Simulation summary

Formula; Space group; Case; Functional; Remark; Result; experimental value
CoAg; P-6m2; -; PET-OMat-S (machine-learned potential); -; V/N 14.6 Å3/atom; -
LiPdGa2; Fm-3m; -; WC; -; "mean density of states in a window of roughly ±0.2 eV centred on E_F 0.251 states/eV per atom; ⟨v_F⟩ 10.34 10⁵ m/s"; -
Hf3Se5Te; -; sheet, -0.8% uniaxial strain along a shortest lattice vector; HSE06@PBE; -; computed bandgap energy 1.12 eV; -
Ga6PAs5; P3m1; -; DFT-PBEsol; -; bulk modulus B 72 GPa; -
Sn2NBr; -; nanosheet, +1.6% uniaxial strain in its plane, at right angles to a shortest lattice vector; WC; -; ionisation energy 5.59 eV; -
θ-TaN; P-6m2; -; SevenNet-l3i5 (machine-learned potential); -; minimum optical phonon frequency ω_min at the Γ point (imaginary modes negative) 388.1 cm-1; -
CdSn3O4; P4mm; -; rev-vdW-DF2; -; "lattice parameter a 3.920 Å; unit cell dimension c 9.391 Å; D_calc 6.128 g/cm3; average nearest-neighbor distance 2.230 Å"; -
Fe3SnGe; R3m; -2.25% biaxial strain in the (0001) plane; DFT-PBE; -; out-of-plane strain ε_⊥ for the (0001) orientation 1.296 %; -
CdHgZn3S5; R3m; +1.6% biaxial strain in the (0001) plane, other dimensions held; WC; -; CBM effective mass 0.11 m_0; -
ordered GeS0.5Te0.5; Cm; -; HSE06@PBE; -; computed bandgap energy 0.80 eV; -
ZrRu3C; Pm-3m; -; PET-OMat-S (machine-learned potential); -; "polycrystalline longitudinal elastic wave velocity v_l 6.876 km s⁻¹; speed of sound (shear waves, polycrystal) 4.064 km s⁻¹; elastic Debye temperature θ_D 560.4 K"; -
CrFeCN; P3m1; -2.4% biaxial strain in the (0001) plane, other dimensions held; DFT (LDA); -; net magnetic moment μ 0.53 Bohr magnetons per atom; -
2H-WSe2; -; +2% uniaxial strain along [1-100], other dimensions held; PBE+D3(BJ); -; "average nearest-neighbor distance 2.538 Å; minimum first-shell distance around Se 2.538 Å; maximum first-shell bond length around selenium 2.551 Å"; -
Mn6IrPd; P-6m2; -0.8% uniaxial strain along [0001]; DFT-PBE; -; "lattice parameter a 5.207 Å; unit cell dimension c 3.997 Å; D_calc 11.12 g/cm3; average nearest-neighbor distance 2.428 Å; minimum first-shell distance around Ir 2.580 Å; maximum first-shell bond length around iridium 2.607 Å"; -
ordered Cd0.5Zn0.5Se; R3m; -; DFT-PBEsol; without LO-TO splitting; highest optical phonon frequency at Γ 212 cm-1; -
ordered Nb0.75Ta0.25O2; C222; +2% biaxial strain in the (100) plane; DFT-r2SCAN; -; "E(ε) − E(0) 6.915 meV atom⁻¹; average in-plane stress (tensile positive) 4.771 GPa"; -
IrPdGe; P4/nmm; -; WC; -; mean density of states in a window of roughly ±0.2 eV centred on E_F 0.677 states/eV per atom; -
Cd3STe2; P3m1; -; Stillinger-Weber (force field); -; V/N 30.7 Å3/atom; -
CdS; P63mc; at 4.5 GPa; Stillinger-Weber (force field); -; V/N 23.2 Å3/atom; CdS (F-43m) at ambient pressure: volume 24.81 Å³/atom (diffraction)
Pb2HfSnO6; I4/m; +1.6% biaxial strain in the (100) plane; HSE06@PBE; -; computed bandgap energy 3.46 eV; -
Pt2CoPdSi8; R-3m; -; DFT-PBE; -; V/N 15.4 Å3/atom; -
NbWSe4; -; nanosheet, +1% biaxial strain in its plane; GFN1-xTB (tight binding); -; "mean density of states in a window of roughly ±0.2 eV centred on E_F 0.700 states/eV per atom; E(ε) − E(0) 1.762 meV atom⁻¹; mean in-plane stress (σ_xx + σ_yy)/2 (negative in compression) 0.819 N/m"; -
ordered W0.5Mo0.5O3; Imma; -; rev-vdW-DF2; -; V/N 14.1 Å3/atom; -
ordered Mg0.5Zn0.5O; R3m; +1.2% biaxial strain in the (0001) plane; PBE0@PBE; -; computed E_g^dir 4.149 eV; Mg0.5Zn0.5O (alloy, P63mc): band gap 4.5 eV (film)